Simulation summary

PBEsol run on Si4CGe3 (Amm2), +0.8% uniaxial strain along [010] finished: lattice parameter a = 3.707 Å, lattice parameter b = 7.532 Å, lattice parameter c = 10.50 Å, density = 3.877 g cm⁻³, average nearest-neighbor distance = 2.168 Å, shortest bond length from Si to its first coordination sphere = 1.993 Å
PET-MAD-S 1.6 (machine-learned potential) run on Hf₅CN₄ (C2/m, #12) finished: shear modulus (VRH average) = 146.1 GPa, VRH Young's modulus = 360.0 GPa, ν_VRH = 0.232, speed of sound (longitudinal, polycrystalline) = 5.572 km s⁻¹, vt (polycrystal) = 3.291 km s⁻¹, elastic Debye temperature θD = 476.4 K
PBE+rVV10L run on Ba₂Au₃Sb₃O₈ (R32, #155), at 2.5 GPa finished: N(E) within ~0.4 eV of EF = 0.371 states/eV per atom
GFN1-xTB (tight binding) run on NbMo3S8 (P-6m2), -1.5% biaxial strain in the (0001) plane (remark: doubtful: it relaxed to a cell whose proportions differ from the given one's by over 8%) finished: N(E) within ~0.4 eV of EF = 0.223 states/eV per atom, E_strained − E_unstrained = 4.365 meV/atom, half-trace of the in-plane stress tensor (compression negative) = -2.836 GPa
revTPSS run on HfNb7C2N6 (Pmm2), at 10 GPa finished: N(E) within ~0.4 eV of EF = 0.422 states/eV per atom
GW (G₀W₀@LDA) run on NaMgP (P6₃mc, #186) finished: calculated lowest direct band-gap energy E_dir = 1.638 eV
PBEsol run on TiTaNbN₃ (Pmm2, #25), +2% uniaxial strain along [001], other dimensions held finished: average nearest-neighbor distance = 2.191 Å, shortest bond length from Ta to its first coordination sphere = 2.188 Å, maximum distance from Ta to its first-shell neighbors = 2.205 Å
PBE run on DyFe3BC2 (P63mc) finished: E_f = -0.05 eV atom⁻¹
GLLB-SC run on HfTi₃O₈ (Cmmm, #65), -1.5% biaxial strain in the (100) plane finished: electron band mass = 1.03 m0
r2SCAN run on Cu8SbAs3 (Amm2), -1% biaxial strain in the (010) plane finished: lattice parameter a = 3.783 Å, lattice parameter b = 7.777 Å, lattice parameter c = 11.75 Å, density = 8.210 g cm⁻³, average nearest-neighbor distance = 2.472 Å, shortest bond length from Cu to its first coordination sphere = 2.432 Å
PBEsol run on NbCr₄C₅ (R-3m, #166) finished: cell volume per atom = 8.9 Å^3/atom
PBE run on ZnIn2SnO6 (P-6m2), at 5 GPa finished: calculated band-gap energy = 0.00 eV
PBE+U run on FeTaO₄ (I4₁md, #109) finished: total magnetic moment per atom = 0.00 μB/atom
PBE0@PBE run on Y2NBr3 (Ibam) finished: calculated lowest direct band-gap energy E_dir = 5.006 eV
PBEsol run on Zr₃CN₂ (P-3m1, #164), +1.5% biaxial strain in the (11-20) plane, other dimensions held finished: calculated band-gap energy = 0.00 eV
PBE+D3(BJ) run on Sn₂S₃Se (P3m1, #156) finished: E_f = -0.48 eV atom⁻¹
PBE run on TaWCo4 (F-43m), spins ferromagnetic (remark: doubtful) finished: total magnetic moment per atom = 0.21 μB/atom
LDA run on Sn2CGe (R3m) finished: N(E) within ~0.2 eV of EF = 0.168 states/eV per atom, average Fermi velocity = 4.474 10⁵ m/s
PBE run on AlScTa₂O₈ (I-4, #82) finished: density = 7.429 g cm⁻³, average nearest-neighbor distance = 1.898 Å, lattice parameter a = 4.918 Å, lattice parameter c = 10.38 Å, mean distance between the aluminum site and the 8 closest atoms = 2.247 Å
PET-OMat-S+D3(BJ) (machine-learned potential) run on InAlP₂ (P3m1, #156) finished: cell volume per atom = 22.8 Å^3/atom
PBE+D3 run on CsBa2PI2 (P-6m2) finished: electron band mass = 0.32 m0
r2SCAN run on hexagonal close-packed Ni finished: cell volume per atom = 10.6 Å^3/atom [experiment: Ni (Fm-3m): volume 10.94 Å³/atom (diffraction)]
PET-OMAD-S (machine-learned potential) run on SnF₂ (P4₂/mnm, #136) finished: cell volume per atom = 18.9 Å^3/atom [experiment: SnF2 (P212121): volume 18.11 Å³/atom (diffraction)]
r2SCAN run on WO3 (Cmcm), +3% shear strain between [001] and [100] finished: calculated band-gap energy = 1.70 eV [experiment: unstrained WO3 (P21/c): band gap 2.7 eV]
PBEsol run on GaAl3O6 (Cm) finished: E_f = -2.83 eV atom⁻¹
GFN1-xTB (tight binding) run on anatase TiO₂, -0.75% uniaxial strain along [001] finished: calculated band-gap energy = 1.72 eV [experiment: unstrained TiO2 (anatase, I41/amd): band gap 3.2 eV]
PBE+D3(BJ) run on Al2AsP (R3m) finished: min. optical phonon freq. at Γ (imag. as negative) = 86.14 1/cm
PBEsol run on Fe₂O₃ (R-3c, #167) finished: lattice parameter a = 4.712 Å, lattice parameter c = 13.21 Å, density = 6.265 g cm⁻³, average nearest-neighbor distance = 1.871 Å, shortest bond length from Fe to its first coordination sphere = 1.871 Å, maximum distance from Fe to its first-shell neighbors = 1.944 Å [experiment: Fe2O3 (hematite, R-3c): density 5.2 g/cm³ (298 K)]
GW (G₀W₀@PBEsol) run on Li₂ClBr (P3m1, #156), +2% biaxial strain in the (0001) plane, other dimensions held finished: calculated lowest direct band-gap energy E_dir = 7.690 eV
PBEsol run on SrAl2HfO6 (P4/mmm) finished: electron band mass = 0.57 m0
PBE run on cementite (Fe3C) (Pnma), +2% uniaxial strain along [001] finished: maximum distance from C to its first-shell neighbors = 2.014 Å, ⟨ε⊥⟩ = -0.593 %
PET-OMat-S (machine-learned potential) run on MnFe2Pd4Ni5 (P4mm) finished: min. optical phonon freq. at Γ (imag. as negative) = 89.25 1/cm